Computed values

Crystal & Space group & System & Functional & Remark & Average volume per atom [Å^3/atom] & observed \\
\hline
Hf4Te3Se & C2 & - & N12-SX & - & 22.2 & - \\
Ti3Mn & Immm & at 4.5 GPa & r2SCAN+rVV10 & - & 14.6 & - \\
tetragonal IrCr & P4/mmm, tetragonal & - & DFT-LDA & - & 12.5 & - \\
triclinic In$_2$MgSeS$_3$ & P1, triclinic & +2.4% uniaxial strain parallel to [100] & r2SCAN meta-GGA & - & 26.6 & - \\
rhombohedral Sc$_2$SiTe & R$\bar{3}$m, rhombohedral & - & HSE06 hybrid DFT & - & 23.0 & - \\
monoclinic BiIn$_2$LaTe$_3$S & Pm, monoclinic & - & DFT (PBEsol) & - & 32.3 & - \\
tetragonal LiCa$_2$SrN & P4/mmm, tetragonal & - & LAK & - & 27.1 & - \\
monoclinic FeC$_2$N$_2$S$_2$ & C2/m, monoclinic & -0.75% uniaxial strain parallel to [100] & rVV10 & not the ground state & 16.5 & unstrained FeC2N2S2 (C2/m): volume 16.92 Å³/atom (10 K, diffraction) \\